Computed values

Compound & Symmetry & System & experiment & Method & Remark & Result \\
\hline
Cu4O2SeS & P2, #3 & (001) in-plane biaxial strain of -0.75% & - & DFT-PBEsol & doubtful & mean in-plane stress σ∥ (positive = tensile) -0.746 GPa \\
WTaSe3Te & P3m1 & -2.4% uniaxial strain along [11-20] & - & optB86b-vdW & - & DOS within ~0.2 eV of EF 0.668 states/eV per atom \\
B2NP & Amm2, #38 & - & - & GFN1-xTB (tight binding) & - & mean atomic volume 12.2 Å³/atom \\
NbCo & P-6m2 & - & - & DFT-PBEsol & - & mean atomic volume 13.8 Å³/atom \\
MgCd2S3 & P63mc & +2% biaxial strain in the (10-10) plane & - & DFT-PBE & - & mean atomic volume 25.5 Å³/atom \\
Mn & Fm-3m, #225 & relaxed from fcc & Mn (I-43m): volume = 12.20 Å³/atom (diffraction) & MACE-MPA-0 (machine-learned potential) & - & mean atomic volume 11.3 Å³/atom \\
NbOBrI & - & freestanding sheet, under an in-plane biaxial strain of +1.5% & - & LAK & - & EA 4.56 eV \\
AgBiGe2P4 & I-4, #82 & (001) in-plane biaxial strain of +2% & - & DFT-r2SCAN & - & DOS within ~0.2 eV of EF 0.115 states/eV per atom \\
In2B5P2Sb5 & Cm, #8 & - & - & DFT-PBEsol & - & mean atomic volume 18.7 Å³/atom \\
ScZrGa2 & Pmmm, #47 & - & - & DFT-PBEsol & - & calculated density 6.321 g/cm^3; average nearest-neighbor distance 2.905 Å; unit-cell edge length a 3.045 Å; lattice constant b 3.926 Å; c lattice constant 6.057 Å; mean Zr-site bond distance (CN = 12) 2.958 Å \\
B2 YAu & Pm-3m & - & a = 3.559 Å (CsCl type, 298 K) & DFT-PBE & - & calculated density 10.15 g/cm^3; average nearest-neighbor distance 3.120 Å; unit-cell edge length a 3.603 Å; mean Au-site bond distance (CN = 8) 3.120 Å \\
WTaIr2Co4 & Amm2, #38 & - & - & DFT-PBE & doubtful: it includes the strain energy of another functional's geometry & ΔEf -0.24 eV/atom \\
ordered In0.6Ga0.4As0.4Sb0.6 & R3m, #160 & - & - & PET-OMAD-S (machine-learned potential) & - & lowest optical-branch frequency at the BZ center (negative for an imaginary mode) 27.06 cm⁻¹ \\
MoNb2CN2 & P-6m2, #187 & - & - & DFT-r2SCAN & - & mean atomic volume 10.8 Å³/atom \\
TaSbO5 & Pmma & - & - & HSE06@PBE & - & calculated band-gap energy 1.71 eV \\
Co & Fm-3m, #225 & - & volume = 11.13 Å³/atom (291 K, diffraction) & EAM (force field) & - & mean atomic volume 11.2 Å³/atom \\
CSi3 & R3m, #160 & - & - & DFT-PBE & - & calculated density 2.694 g/cm^3; average nearest-neighbor distance 2.031 Å; unit-cell edge length a 3.407 Å; c lattice constant 17.71 Å; mean C-site bond distance (CN = 4) 2.012 Å \\
V3Mn3Pb2 & Pm, #6 & fixed V3Mn3Sn2 cell & - & DFT-PBE & doubtful & net magnetization 0.45 μB/atom \\
GaAl5P2Sb4 & Cm, #8 & +4.5% [010] uniaxial strain & - & DFT-PBEsol & doubtful: the gap is so narrow that the bands may be inverted & electron effective mass 0.28 m_e \\
WNbCN & Pm, #6 & - & - & DFT-PBE & doubtful: it includes the strain energy of another functional's geometry & ΔEf -0.34 eV/atom \\
NiCu2Al5 & Pmm2, #25 & - & - & DFT-PBEsol & - & calculated density 4.857 g/cm^3; average nearest-neighbor distance 2.521 Å; unit-cell edge length a 2.817 Å; lattice constant b 3.643 Å; c lattice constant 10.68 Å; mean Cu-site bond distance (CN = 12) 2.674 Å \\
ordered CrSe0.25Te0.75 & P4mm, #99 & - & - & rev-vdW-DF2 & not the ground state; doubtful: it includes the strain energy of another functional's geometry & ΔEf -0.02 eV/atom \\
Li2CoTiO4 & P2/m & - & - & DFT-r2SCAN & doubtful: the gap is so narrow that the bands may be crossed or inverted & calculated band-gap energy 0.10 eV \\
WO3 & Pm-3m & +1% biaxial strain in the (001) plane & unstrained WO3 (P21/c): volume = 13.22 Å³/atom (diffraction) & DFT-PBE & - & mean atomic volume 14.1 Å³/atom \\